When ordered Mg₀.₇₅Hg₀.₂₅O (Cm) is calculated with DFT (PBEsol), the calculated smallest valence-to-conduction band gap at the same k-point is 0.600 eV. We ran SevenNet-l3i5 (machine-learned potential) on CdFeSSe (Cm) (remark: doubtful) and found that its elastic Debye temperature θD is 181.0 K. When InNaSe₂ (R-3m) is calculated with HSE06@PBE, the calculated smallest valence-to-conduction band gap at the same k-point is 2.070 eV. When Cd₃STe₂ (Cm) is calculated with HSE06@PBE, the calculated energy band gap is 0.96 eV. We ran DFT (PBEsol) on CaGaN (P4/nmm) (+0.8% biaxial strain in the (001) plane) and found that its D(E) averaged from about 0.2 eV below to about 0.2 eV above EF is 0.147 states/eV per atom, its strain energy is 0.970 meV/atom and its half-trace of the in-plane stress tensor (compression negative) is 1.357 GPa. We ran DFT (PBEsol) on O₆Pb₂SbSc (Amm2) and found that its harmonic mean of the directional hole effective masses is 0.614 m_e. We ran DFT (PBEsol) on MgFeO2 (P4/mmm) and found that its volume per atom is 9.8 Å³ per atom. When cubic GeS (Fm-3m) is calculated with r2SCAN meta-GGA, the lattice parameter along the a axis is 5.389 Å, the volumetric mass density is 4.444 g/cm3, the mean nearest-neighbour distance is 2.694 Å, the minimum first-shell distance around S is 2.694 Å and the distance from sulfur to the furthest atom in its first coordination sphere is 2.694 Å. Experimentally, GeS (amorphous) has a density of 3.31 g/cm³ (red-brown form, specific gravity). When NiAl2 (I4/mmm) is calculated with DFT (PBEsol), the volume per atom is 13.1 Å³ per atom. We ran r2SCAN meta-GGA on a two-dimensional structure of As₂Se₃ (+0.8% biaxial strain in its plane) (remark: doubtful: it relaxed to a cell whose proportions differ from the given one's by over 8%) and found that its ionization potential (IP) is 5.79 eV. We ran PBE0@PBE on Pb2ZrSnO6 (Amm2) and found that its calculated energy band gap is 4.32 eV. We ran r2SCAN meta-GGA on HfNb₂O₉Pb₃ (Cmmm) (-1% biaxial strain in the (001) plane) and found that its volume per atom is 13.4 Å³ per atom. When ordered Hf₀.₅Zr₀.₅O₂ (P-4m2) is calculated with mBJ, the harmonic mean of the directional hole effective masses is 1.587 m_e. When CaF₂Na₂O (P4/mmm) (-1% biaxial strain in the (001) plane) is calculated with DFT (PBEsol), the volume per atom is 16.1 Å³ per atom. When ordered Hf₀.₈Zr₀.₂S₀.₄Se₁.₆ (P-3m1) (at 3 GPa) is calculated with PBE+D3(BJ), the lattice parameter along the a axis is 3.641 Å, the lattice parameter c is 28.89 Å, the volumetric mass density is 7.513 g/cm3, the mean nearest-neighbour distance is 2.615 Å, the minimum first-shell distance around S is 2.524 Å and the distance from sulfur to the furthest atom in its first coordination sphere is 2.524 Å. We ran HSE06@PBE on ordered GaP₀.₂₅As₀.₇₅ (Amm2) (+2.4% uniaxial strain along [100]) and found that its calculated smallest valence-to-conduction band gap at the same k-point is 0.980 eV. In experiments on GaP0.25As0.75 (alloy, F-43m), the band gap is 1.72 eV (film, photoluminescence). We ran DFT (PBE) on SmO (Fm-3m) and found that its lattice parameter along the a axis is 5.036 Å, its volumetric mass density is 8.652 g/cm3, its mean nearest-neighbour distance is 2.518 Å, its minimum first-shell distance around Sm is 2.518 Å and its distance from samarium to the furthest atom in its first coordination sphere is 2.518 Å. Measurements on SmO (Fm-3m) find a = 4.943 Å (rock salt, phase prepared at high pressure). When PdTi₂Zn (P4/mmm) (-3% biaxial strain in the (001) plane, other dimensions held) is calculated with DFT (PBEsol), the lowest optical phonon frequency at Γ (imaginary shown as negative) is 130.0 cm^-1. When NbMo (Cmm2) (-1% biaxial strain in the (001) plane) is calculated with DFT (PBEsol), the D(E) averaged from about 0.2 eV below to about 0.2 eV above EF is 0.625 states/eV per atom, the strain energy is 3.670 meV/atom and the half-trace of the in-plane stress tensor (compression negative) is -3.530 GPa. When a two-dimensional structure of SeSnTe is calculated with DFT (PBE), the electron work function is 5.21 eV. We ran RPBE on Ge₃O₈Ti (Cmmm) (remark: doubtful: the gap is so narrow that the bands may be inverted) and found that its electron effective mass is 0.19 m_e. When Ga₄Na₉ (Cmcm) (at 2 GPa) is calculated with DFT (PBEsol), the volume per atom is 23.3 Å³ per atom. We ran DFT-LDA on ordered BaZr₀.₅Ti₀.₅O₃ (Amm2) (+2.25% shear strain between [010] and [100]) and found that its calculated smallest valence-to-conduction band gap at the same k-point is 2.917 eV. We ran r2SCAN meta-GGA on a two-dimensional structure of MoSe₄Sn (on the lattice of SnMoS4) and found that its calculated energy band gap is 0.00 eV.